First-principles data

YNiGeSi (space group Cmcm)
functional: PET-OMat-S (machine-learned potential)
formation energy: -0.8 eV per atom

MgLa$_{2}$Al (space group P4/mmm, #123), (110) face, 5.3 Å slab
functional: DFT-LDA
work function: 3.4 eV

InSb-IV (space group Cmcm, #63), lithium-for-indium substitution (Li$_{\mathrm{In}}$) (site 1 of 2), substitution level 1/12
functional: HSE
substitution energy: -0.4 eV

FeZn2Al4Ga2 (space group Amm2)
functional: r²SCAN
volume: 15 Å³ per atom

CaIrO3 (space group Cmcm), Cl substituting for O (4-fold site), 1 in 18
functional: rVV10
density of states within about 0.4 eV of the Fermi level: 0.536 states/eV per atom

Pb$_{4}$CdS$_{3}$Se$_{2}$ (space group I4mm, #107), (100) face, 8.4 Å slab
functional: r²SCAN
electron affinity: 3.4 eV

CsGdTe$_{4}$ (space group P4/nbm, #125), neutral gadolinium interstitial (Gd$_{\mathrm{i}}$), 24-atom supercell, referenced to the pure elements
functional: HSE
remark: doubtful: it includes the strain energy of another functional's geometry
formation energy: 1.5 eV

Ca2Pt3CuAl4 (space group P-4m2), neutral Ca vacancy, 30-atom cell, from the pure elements
functional: GGA-PBEsol
remark: doubtful: it relaxed to a cell whose proportions differ from the given one's by over 8%
formation energy: 3.3 eV

Ag$_{2}$ZnSnS$_{2}$Te$_{2}$ (space group Fmm2, #42), aluminum-for-tin substitution (Al$_{\mathrm{Sn}}$), substitution level 1/4
functional: r²SCAN
lattice constant a: 7.888 Å
lattice constant b: 8.600 Å
lattice constant c: 12.61 Å
mean distance from the doped site to its 4 nearest neighbours: 2.457 Å
change in volume per atom: -2.024 %

MoVS$_{3}$Se (space group P1, #1)
functional: rVV10
density of states within about 0.4 eV of the Fermi level: 0.586 states/eV per atom

FePd$_{2}$Cu (space group I4/mmm, #139), (100) face, 3.9 Å slab
functional: TASK
density of states within about 0.2 eV of the Fermi level: 0.548 states/eV per atom
spin polarisation near the Fermi level: -46.92 %
largest spin moment on one atom: 3.607 μB

Si$_{8}$C$_{7}$Ge (space group F$\bar{4}$3m, #216), neutral silicon-on-carbon antisite (Si$_{\mathrm{C}}$) (site 1 of 2), 64-atom supercell, referenced to the pure elements
functional: DFT-LDA
remark: doubtful: it includes the strain energy of another functional's geometry
formation energy: 1.8 eV

Sc$_{2}$InS (space group R3m, #160), (11$\bar{2}$0) face, 5.3 Å slab
functional: rev-vdW-DF2
remark: doubtful: it includes the strain energy of another functional's geometry
surface energy: 1.2 J/m²

perovskite SrHfS$_{3}$
functional: r²SCAN
lattice constant a: 7.089 Å
lattice constant b: 9.745 Å
lattice constant c: 6.744 Å
experimental value: a = 7.05, b = 9.72, c = 6.72 Å (quoted experimental cell, on the paper's own axes)

Ca$_{2}$Pb$_{4}$Se$_{3}$S$_{3}$ (space group Pmmm, #47)
functional: PET-OMat-S (machine-learned potential)
formation energy: -1.0 eV per atom

Al$_{8}$P$_{5}$As$_{3}$ (space group Pm, #6)
functional: HSE
formation energy: -0.7 eV per atom

BaB$_{2}$VO$_{6}$ (space group R$\bar{3}$, #148), mercury-for-boron substitution (Hg$_{\mathrm{B}}$), substitution level 1/8
functional: r2SCAN+rVV10
net spin moment of the cell: 3 μB
largest spin moment on one atom: 0.891 μB

hexagonal LaBr$_{3}$, selenium-for-bromine substitution (Se$_{\mathrm{Br}}$), substitution level 1/18
functional: vdW-DF2
net spin moment of the cell: 0.999 μB
largest spin moment on one atom: 0.434 μB

CuTa$_{2}$O$_{6}$ (space group Immm, #71), silver-for-copper substitution (Ag$_{\mathrm{Cu}}$) (site 2 of 2), substitution level 1/4
functional: MACE-MPA-0 (machine-learned potential)
substitution energy: 1.0 eV

FeZn$_{2}$ (space group I4/mmm, #139), (110) face, 3.6 Å slab
functional: r²SCAN
mean distance to the nearest neighbour: 2.499 Å
distance between the film's outermost nuclei: 1.958 Å
shortest distance between two atoms: 2.347 Å

TiSnTaS$_{6}$ (space group Cm, #8), two-dimensional crystal, 2 layers thick
functional: BEEF-vdW
density of states within about 0.2 eV of the Fermi level: 0.309 states/eV per atom

ScGeSe (space group P4/nmm, #129), (100) face, 11.0 Å slab
functional: rev-vdW-DF2
work function: 4.6 eV

CoCu$_{3}$Al$_{6}$ (space group P3m1, #156), (11$\bar{2}$0) face, 6.1 Å slab
functional: r²SCAN
surface energy: 1.5 J/m²

Pt$_{3}$Au$_{2}$Cu$_{4}$ (space group C2/m, #12)
functional: HSE12s+SOC
density of states within about 0.2 eV of the Fermi level: 0.259 states/eV per atom

GaAl$_{2}$Se$_{3}$ (space group C2/m, #12)
functional: SevenNet-0+D3(BJ) (machine-learned potential)
volume: 24 Å³ per atom

LaZnAl$_{2}$Si (space group I4mm, #107)
functional: HSE
density of states within about 0.4 eV of the Fermi level: 0.383 states/eV per atom

NiCuAl$_{2}$ (space group R3m, #160), (11$\bar{2}$0) face, 8.2 Å slab
functional: GGA-PBEsol
density of states within about 0.2 eV of the Fermi level: 0.557 states/eV per atom

BaCaAu$_{2}$ (space group P4/mmm, #123)
functional: MS-PBEl
density of states within about 0.4 eV of the Fermi level: 0.643 states/eV per atom

YCo$_{2}$P$_{2}$ (space group P4/nmm, #129), (100) face, 3.9 Å slab
functional: GGA-PBEsol
remark: doubtful
spin polarisation near the Fermi level: -27.79 %

SrCa$_{3}$Au$_{8}$Al$_{4}$ (space group Imm2, #44)
functional: PET-OMat-S (machine-learned potential)
bulk modulus: 49 GPa

K4InBr5 (space group I4/m), S substituting for Br (next to 2 In and 4 K), 1 in 20
functional: r2SCAN+D4
net spin moment of the cell: 1 μB
largest spin moment on one atom: 0.210 μB

SrY$_{3}$Zn$_{4}$ (space group P4/mmm, #123), neutral strontium-on-yttrium antisite (Sr$_{\mathrm{Y}}$) (site 1 of 3), supercell size: 32 atoms
functional: r²SCAN
mean outward shift of the defect site's first shell of neighbours: 0.109 Å
largest shift of a host atom: 0.109 Å